* Co2 Pd5 Pt1 (Pm, No. 6): PBEsol electronic density of states near the Fermi level (within about 0.2 eV) 1.079 states/eV per atom, spin polarization around the Fermi energy -55.19 %, maximum site-projected spin moment 2.034 μ_B
* Ge (R-3), at 8 GPa: PBEsol electronic density of states near the Fermi level (within about 0.2 eV) 0.122 states/eV per atom, H − H_diamond 0.960 meV/atom
* As1 Cr1 Pt1 (P-62m, No. 189), in the unit cell of CrNiAs: LDA electronic density of states near the Fermi level (within about 0.2 eV) 0.472 states/eV per atom, spin polarization around the Fermi energy 55.16 %, maximum site-projected spin moment 2.901 μ_B
* Ge2 La1 Pd2 (I4/mmm, No. 139), in the unit cell of LaNi2Ge2: LDA electronic density of states near the Fermi level (within about 0.2 eV) 0.540 states/eV per atom
* Hf1 N3 Ti1 V1 (I4mm, No. 107), +2.4% biaxial (001) strain at constant perpendicular cell length: PBEsol electronic density of states near the Fermi level (within about 0.2 eV) 0.581 states/eV per atom, E_strained − E_unstrained 25.41 meV/atom, mean biaxial stress (tension positive) 16.25 GPa
* Au1 Ga1 Li2 (F-43m, No. 216), at p = 15 GPa: PBEsol electronic density of states near the Fermi level (within about 0.2 eV) 0.262 states/eV per atom, mean Fermi speed 11.21 10⁵ m/s
* La1 O2 S1 Ti1 (P4/mmm, No. 123), at p = 8 GPa: LDA electronic density of states near the Fermi level (within about 0.2 eV) 0.338 states/eV per atom
* Li3Ga (Fm-3m): PBEsol electronic density of states near the Fermi level (within about 0.2 eV) 0.393 states/eV per atom, mean Fermi speed 8.138 10⁵ m/s, Hill-averaged shear modulus GH 17.99 GPa, Hill-averaged Young's modulus 44.61 GPa, elastic tensor component C11 38.07 GPa, elastic tensor component C12 23.88 GPa
* VO2 (Fm-3m): revPBE electronic density of states near the Fermi level (within about 0.2 eV) 0.713 states/eV per atom, mean Fermi speed 1.363 10⁵ m/s, spin polarization around the Fermi energy 100 %, maximum site-projected spin moment 1.126 μ_B
* NbRh (Pmma): SCAN electronic density of states near the Fermi level (within about 0.2 eV) 0.894 states/eV per atom, mean Fermi speed 4.291 10⁵ m/s
* Ag3 Pd3 Sn2 (Pmm2, No. 25), in the unit cell of Ni3Ag3Sn2: SCAN electronic density of states near the Fermi level (within about 0.2 eV) 0.368 states/eV per atom
* Au3 Hf2 In3 (Amm2, No. 38): PBEsol electronic density of states near the Fermi level (within about 0.2 eV) 0.498 states/eV per atom
* Se2 Zr1 (Fm-3m, No. 225): PBE (remark: doubtful) electronic density of states near the Fermi level (within about 0.2 eV) 0.494 states/eV per atom
* Sb (Pm-3m): PBE+D3(BJ) (remark: doubtful) electronic density of states near the Fermi level (within about 0.2 eV) 0.475 states/eV per atom
* Al2 Ga1 (P-3m1, No. 164): PBEsol electronic density of states near the Fermi level (within about 0.2 eV) 0.384 states/eV per atom, mean Fermi speed 13.71 10⁵ m/s
* shandite-type Ni3Sn2S2 (R-3m): r2SCAN electronic density of states near the Fermi level (within about 0.2 eV) 0.431 states/eV per atom
* Mo (Fm-3m): WC electronic density of states near the Fermi level (within about 0.2 eV) 1.241 states/eV per atom, mean Fermi speed 5.622 10⁵ m/s
* LaScH6 (R-3m): PBE (remark: doubtful) electronic density of states near the Fermi level (within about 0.2 eV) 0.074 states/eV per atom
* C2 N1 Ta1 Zr2 (P3m1, No. 156), in the unit cell of HfZr2C2N: PW91 electronic density of states near the Fermi level (within about 0.2 eV) 0.311 states/eV per atom
* Co5 Pd1 (P-6m2, No. 187), -1.2% (11-20) biaxial strain: PBE electronic density of states near the Fermi level (within about 0.2 eV) 0.917 states/eV per atom, spin polarization around the Fermi energy -65.72 %, maximum site-projected spin moment 1.754 μ_B, E_strained − E_unstrained 3.669 meV/atom, mean biaxial stress (tension positive) -4.166 GPa
* La1 O3 V1 (Pm-3m, No. 221): LDA electronic density of states near the Fermi level (within about 0.2 eV) 0.532 states/eV per atom, spin polarization around the Fermi energy 22.29 %, maximum site-projected spin moment 0.524 μ_B [expt.: La1 O3 V1 (phase not stated): ordered moment = 1.3 μB (for V, C-type antiferromagnetic phase, approximate)]
* PbBi (R-3m): PBE electronic density of states near the Fermi level (within about 0.2 eV) 0.562 states/eV per atom, mean Fermi speed 11.29 10⁵ m/s, total energy with respect to the C2/m structure -36.91 meV/atom
* C2 Nb1 W1 (R-3m, No. 166), in the unit cell of CrNbC2: revPBE electronic density of states near the Fermi level (within about 0.2 eV) 0.401 states/eV per atom, mean Fermi speed 7.198 10⁵ m/s
* hexagonal close-packed Ni: r2SCAN electronic density of states near the Fermi level (within about 0.2 eV) 1.544 states/eV per atom, spin polarization around the Fermi energy -81.34 %, maximum site-projected spin moment 0.840 μ_B [expt.: Ni (Fm-3m): ordered moment = 0.6 μB (for Ni, reduced to saturation at 0 K)]
* Cr1 H2 (Fm-3m, No. 225): r2SCAN (remark: not the ground state) electronic density of states near the Fermi level (within about 0.2 eV) 0.254 states/eV per atom, mean Fermi speed 5.069 10⁵ m/s, spin polarization around the Fermi energy 31.42 %, maximum site-projected spin moment 2.290 μ_B
* AgTe3 (Im-3m): SCAN (remark: doubtful) electronic density of states near the Fermi level (within about 0.2 eV) 0.383 states/eV per atom, mean Fermi speed 8.702 10⁵ m/s
* O1 Sn6 (P-31m, No. 162): WC electronic density of states near the Fermi level (within about 0.2 eV) 0.541 states/eV per atom
* CuAlTe2 (R3m): PBEsol electronic density of states near the Fermi level (within about 0.2 eV) 0.100 states/eV per atom
* Ag4 Co1 Pd1 Sn2 (Pm, No. 6): PBE (remark: doubtful: it relaxed to a cell whose proportions differ from the given one's by over 8%) electronic density of states near the Fermi level (within about 0.2 eV) 0.585 states/eV per atom, spin polarization around the Fermi energy -41.22 %, maximum site-projected spin moment 1.532 μ_B
* Hf2 Se6 V1, ultrathin sheet: r2SCAN electronic density of states near the Fermi level (within about 0.2 eV) 0.342 states/eV per atom, spin polarization around the Fermi energy 70.16 %, maximum site-projected spin moment 1.421 μ_B
* Al3 Ni5 (Cmmm, No. 65), -1% (001) biaxial strain: LDA (remark: doubtful: the k-mesh, or the interpolation on it, may be too coarse) electronic density of states near the Fermi level (within about 0.2 eV) 0.460 states/eV per atom
* Ag5 Cu1 Sn2 (Pmm2, No. 25), -0.5% axial strain in the [010] direction: PBE electronic density of states near the Fermi level (within about 0.2 eV) 0.290 states/eV per atom, E_strained − E_unstrained 0.105 meV/atom, tension-positive uniaxial stress -0.336 GPa